First-principles data

Within HSE, Al3GaSb2Bi2 (Fmm2) (remark: doubtful) is found to have an electron effective mass of 0.11 electron masses.
Within r²SCAN, FrLi3S2 (P-3m1) (-1% biaxial strain in the (10-10) plane) is found to have a lowest optical phonon at the zone centre (negative if imaginary) of -41.98 cm⁻¹, a mean electronic relative permittivity of 2.797 and a long-wavelength refractive index (mean over directions) of 1.672.
Mg2ScPb (P4/mmm) (on the lattice of Mg2ScSn) was studied in GGA-PBEsol, where its density of states within about 0.2 eV of the Fermi level equals 0.390 states/eV per atom and its mean Fermi velocity equals 6.137 10⁵ m/s.
La4Ga3Si5 (Cm) was studied in GGA-PBEsol, where its computed band gap equals 0.0 eV.
K2NiF4-type Sr2VO4 (+2% biaxial strain in the (001) plane) was studied in GGA-PBEsol, where its volume equals 13 Å³ per atom. In the lab, unstrained Sr2VO4 (I4/mmm) shows a volume of 13.22 Å³/atom (diffraction).
CaLaPdZn (F-43m) (on the lattice of CaLaPdAu) was studied in LDA, where its computed band gap equals 0.0 eV.
Within r²SCAN, Na2CdGeSe3S (Cm) is found to have a volume of 24 Å³ per atom.
Within MACE-MPA-0 (machine-learned potential), KRb3Pd2H4 (Amm2) (-0.8% uniaxial strain along [010]) is found to have a lowest optical phonon at the zone centre (negative if imaginary) of 42.99 cm⁻¹.